HSE06+BSE gives GaSO3H (P-1) a binding energy Eb of the lowest-energy direct exciton of 1.242 eV, a lowest optically allowed excitonic transition energy of 4.785 eV and a n_BSE(589 nm) of 1.803.
HSE06 gives a neutral Li interstitial in ZrGeSiN4 (I212121) (28-atom cell, from the pure elements) (remark: doubtful: it includes the strain energy of another functional's geometry) a defect formation energy of 2.19 eV.
r2SCAN predicts that the (100) surface of TaIr2Cu (I4/mmm) (7.9 Å film) has a ⟨dNN⟩ of 2.625 angstrom, an extent of the slab's atomic coordinates along the surface normal of 6.144 angstrom and a shortest interatomic distance d_min of 2.597 angstrom.
r2SCAN predicts that CdNi3O4 (Pm-3n) has a volume per atom of 9.9 Å3/atom.
PBEsol+DMFT gives a W atom occupying a vanadium lattice site in Ti3VC2 (P6_3/mmc) (1 in 8) a largest lasting magnetic moment of any d shell in the paramagnetic regime of 1.322 μ_B and a largest instantaneous d-electron local moment of 2.444 μ_B.
PBEsol gives CaHgI2(11-20) surface (R-3m) (15.4 Å film) (remark: doubtful: this method may have relaxed the cell to another structure than the given one) a γ_surf of 0.22 J/m².
SevenNet-l3i5 (machine-learned potential) gives Mn3B4(100) surface (Immm) (7.3 Å film) a γ_surf of 2.16 J/m².
PBEsol gives neutral C at an interstitial site in Co2Al3Si (Fd-3m) (24-atom cell) a DOS within ~0.4 eV of EF of 0.460 states/eV per atom.
r2SCAN+rVV10 gives SrV3O8 (C2/m) a net spin moment of 0.08 μB per atom.
SevenNet-l3i5 (machine-learned potential) gives Ca2PtPd (Fm-3m) a volume per atom of 21.7 Å3/atom.
r2SCAN+SOC predicts that Rh2Pt(100) surface (Pnma) (10.8 Å film) has a DOS within ~0.2 eV of EF of 1.589 states/eV per atom.
r2SCAN predicts that a Cd atom occupying a Cu lattice site in chalcopyrite copper gallium diselenide (10% Cd) has a theoretical widest gap in the density of states around EF of 0.421 eV and a theoretical gap between the highest occupied and lowest unoccupied levels of 0.000 eV. In experiments on undoped CuGaSe2 (I-42d), the band gap is 1.69 eV (single crystal, listed with 7.7 K photoluminescence data).
HSE06 predicts that a Sn atom occupying a Si lattice site in Bi2Si2O7 (C2/m) (1 in 6) has a substitution energy E_sub of 4.98 eV.
r2SCAN+D3(BJ)-ATM gives Ba2YB2O6Cl (P2_1/m) a theoretical widest gap in the density of states around EF of 4.774 eV and a theoretical gap between the highest occupied and lowest unoccupied levels of 4.774 eV.
r2SCAN predicts that CoPdNi (C2/m) has a DOS within ~0.2 eV of EF of 0.787 states/eV per atom, a near-EF spin polarization of -67.38 % and a maximum spin magnetic moment on a single atom of 2.126 μ_B.
N12 gives a neutral vacant Ti site (site 1 of 3) in Ti5TaAl2C4 (P-3m1) (48-atom cell) a DOS within ~0.4 eV of EF of 0.408 states/eV per atom.
r2SCAN gives a Pt atom occupying a Pd lattice site (5-fold site) in MgPd4Sn2 (R-3m) (1 in 16) a cell length a of 4.462 angstrom, a unit-cell parameter c of 21.89 angstrom, a ⟨d⟩ from the doped site to its 5 NNs of 2.693 angstrom and an atomic volume change ΔΩ/Ω0 of 0.029 %.
PBEsol predicts that a neutral Mn-on-Cl antisite in a sheet of CaMnCl6 (32-atom cell) (remark: doubtful: a label or description may not fit the structure that was computed) has a thickness d from the bottommost to the topmost atom of 4.119 angstrom, a mean radial displacement of the defect's first coordination shell (positive outward) of 0.193 angstrom and a largest atomic shift in the host crystal of 3.114 angstrom.
r2SCAN predicts that Mg2GeSi2O8 (C2/m) has a density of 3.743 g/cm³, a ⟨dNN⟩ of 1.709 angstrom, a cell length a of 12.12 angstrom, a length of lattice vector b of 2.945 angstrom, a unit-cell parameter c of 9.328 angstrom and a lattice angle β of the conventional cell of 125.5 °.
PBEsol predicts that a neutral vacant Rb site in rubidium carbodiimide (C2/m) (35-atom cell, from the pure elements) has a defect formation energy of 2.43 eV.
LDA predicts that the (100) surface of SrTcO3 (C2/m) (12.2 Å film) (remark: doubtful: it includes the strain energy of another functional's geometry) has a γ_surf of 0.63 J/m².
rSCAN predicts that a neutral Sn vacancy (site 4 of 4) in Sn4Ge11Si (P3m1) (48-atom cell, from the pure elements) (remark: doubtful: it includes the strain energy of another functional's geometry) has a defect formation energy of -0.26 eV.
LDA gives Hg6Zn5CdSe4Te8 (Fmm2) (remark: doubtful: it includes the strain energy of another functional's geometry) a mixing enthalpy with respect to Pmm2 Hg3Zn3Se2Te4 and Pmm2 Hg3Cd3Se2Te4 of 1.863 meV per atom.
r2SCAN predicts that α-tungsten diphosphide has a cell length a of 8.480 angstrom, a length of lattice vector b of 3.192 angstrom, a unit-cell parameter c of 7.475 angstrom and a lattice angle β of the conventional cell of 119.3 °. Experimentally, it has a = 8.49, b = 3.162, c = 7.456 Å (alpha, monoclinic OsGe2-type, single crystal, single-crystal X-ray diffraction, on the paper's own axes).